Formula	Symmetry	Case	experiment	Method	Ionization potential [eV]
monoclinic Ga₃AlN₃P	Cm, monoclinic	(010)-oriented surface, slab thickness = 5.0 Å	-	GGA-PBEsol	5.41
ZnTe	-	(110)-oriented surface, slab thickness = 10.7 Å	ionisation energy = 5.76 eV ((110) face)	GGA-PBEsol	5.13